Simulation summary

Sn$_{5}$Ge$_{8}$C in Cm, no. 8, substitutional Si impurity at the Sn site (site 5 of 5), 1 of 15 replaced
functional: PBEsol
substitutional energy: -0.19 eV

MgCuZn2Se4 in I-42m, (100) surface, 11.2 Å film
functional: PET-OMat-S (machine-learned potential)
surface energy γ: 0.45 J/m2

RuNiCu in P3m1, no. 156, neutral Ni-on-Cu antisite defect, 27-atom supercell, elemental reference states
functional: r2SCAN
defect formation enthalpy ΔH$_{f}$: 0.02 eV

LaY3O6 in Cm
functional: PET-MAD-S 1.6 (machine-learned potential)
bulk elastic modulus: 113 GPa

MgIrGe in P4/nmm, (100) surface, 8.2 Å film
functional: HSE12
remark: doubtful: it includes the strain energy of another functional's geometry
surface energy γ: 1.42 J/m2

NbSn in Cmcm, no. 63, (010) face, 10.2 Å slab
functional: MS-B86bl
DOS within ~0.2 eV of E$_{F}$: 0.816 states/eV per atom

B1 indium(III) nitride, substitutional Hg impurity at the In site, 1 of 16 replaced
functional: vdW-DF2
substitutional energy: 2.81 eV

Ga$_{4}$N$_{2}$PAs in Amm2, no. 38, substitutional Sb impurity at the As site, 1 of 6 replaced
functional: PBEsol
substitutional energy: 1.58 eV

Co$_{2}$Al$_{2}$Si in P$\bar{3}$m1, no. 164, substitutional In impurity at the Al site, 1 of 12 replaced
functional: SevenNet-l3i5 (machine-learned potential)
substitutional energy: 1.19 eV

Cu2HgSiS4 in Pmn21, As substituting for Cu, 1 in 8
functional: HSE06
computed largest E$_{g}$ near the Fermi energy: 1.516 eV
computed energy gap between occupied and unoccupied states: 1.516 eV

Ta$_{2}$MoCo$_{9}$ in P$\bar{3}$m1, no. 164
functional: EAM (force field)
V/N: 12.3 Å³/atom

antimony(III) telluride, ultrathin sheet
functional: HSE06
E$_{vac}$ − E$_{VBM}$: 5.22 eV

BaMg$_{2}$Au$_{3}$ in P4/mmm, no. 123
functional: PBEsol
DOS within ~0.4 eV of E$_{F}$: 0.427 states/eV per atom

In$_{2}$GaN$_{3}$ in P$\bar{4}$m2, no. 115, neutral In vacancy defect (site 2 of 3), 48-atom supercell, elemental reference states
functional: MACE-MPA-0+D3(BJ) (machine-learned potential)
defect formation enthalpy ΔH$_{f}$: 5.24 eV

BaZrO3 in I4/mcm, Y substituting for Ba, 1 in 8
functional: r2SCAN+D3(BJ)
computed largest E$_{g}$ near the Fermi energy: 3.968 eV
computed energy gap between occupied and unoccupied states: 0.000 eV
experimental value: undoped BaZrO3 (cubic perovskite, Pm-3m): band gap = 4.74 eV (UV-visible transmittance)

cinnabar-type mercuric selenide, substitutional Ge impurity at the Hg site, 1 of 12 replaced
functional: r2SCAN
computed largest E$_{g}$ near the Fermi energy: 0.591 eV
computed energy gap between occupied and unoccupied states: 0.591 eV
experimental value: undoped HgSe (F-43m): band gap = 0.0 eV (zero-gap material)